First-principles data

[PBE+D3(BJ)] In3AlGa2S2Se4 in Cm, no. 8: average volume per atom = 25.8 Å3/atom
[DFT (PBEsol)] BaPb3 in R-3m, no. 166: average volume per atom = 32.5 Å3/atom
[MACE-MPA-0 (machine-learned potential)] CoGa3 in P42/mnm, no. 136: average volume per atom = 15.7 Å3/atom [experiment: volume 15.60 Å³/atom (diffraction)]
[PBE+D3(BJ)] In2Ga2S3Te in Cm: average volume per atom = 26.7 Å3/atom
[DFT (PBEsol)] ordered InP0.4Sb0.6 in Imm2, no. 44: average volume per atom = 30.5 Å3/atom
[MACE-MPA-0 (machine-learned potential)] zircon-type BNbO4: average volume per atom = 9.2 Å3/atom [experiment: volume 8.81 Å³/atom (diffraction)]
[MACE-MPA-0 (machine-learned potential)] YAgSi in P-62m, no. 189: average volume per atom = 20.2 Å3/atom
[PET-MAD-S 1.6 (machine-learned potential)] HfZr3CN3 in Amm2, no. 38: average volume per atom = 12.3 Å3/atom
[PET-MAD-S 1.6 (machine-learned potential)] ordered Ta0.5Nb0.5P2 in Cm, no. 8: average volume per atom = 16.0 Å3/atom
[DFT (PBEsol)] Ta4Nb4SiCN4 in C222, no. 21: average volume per atom = 12.8 Å3/atom
[RPBE] NbZrTiN3 in Fmm2, no. 42: average volume per atom = 11.1 Å3/atom
[RPBE] alpha-Zr in P63/mmc: average volume per atom = 24.0 Å3/atom [experiment: volume 23.28 Å³/atom (diffraction)]
[CHGNet 0.3.0 (machine-learned potential)] SmPtSi3 in Fmm2, no. 42: average volume per atom = 17.8 Å3/atom
[DFT (PBE)] ordered Sc0.5Ga0.5N in P3m1, no. 156: average volume per atom = 13.2 Å3/atom
[DFT (PBE)] Y2AsPO8 in I-4m2, no. 119: average volume per atom = 12.9 Å3/atom
[PET-OMAD-S (machine-learned potential)] Pb3S2Se in I4/mmm, no. 139: average volume per atom = 26.6 Å3/atom
[DFT (PBEsol)] Sr2NbTiO6 in P4/mmm: average volume per atom = 12.4 Å3/atom
[DFT (r2SCAN)] antifluorite Mg2Ge in Fm-3m: average volume per atom = 21.4 Å3/atom
[DFT (PBEsol)] ordered AlP0.5As0.5 in R3m, no. 160: average volume per atom = 21.6 Å3/atom
[PET-OMat-S+D3(BJ) (machine-learned potential)] CaCdBr4 in P2/m: average volume per atom = 30.5 Å3/atom
[DFT (r2SCAN)] InGa2PAs2 in P3m1, no. 156: average volume per atom = 23.8 Å3/atom
[DFT (PBEsol)] Th4AsP3Te4 in I-42m, no. 121: average volume per atom = 25.6 Å3/atom
[MACE-MPA-0 (machine-learned potential)] TiNbC2 in P4/mmm: average volume per atom = 10.8 Å3/atom
[MACE-MPA-0+D3(BJ) (machine-learned potential)] ordered Si0.25Ge0.75O2 in P3, no. 143: average volume per atom = 17.3 Å3/atom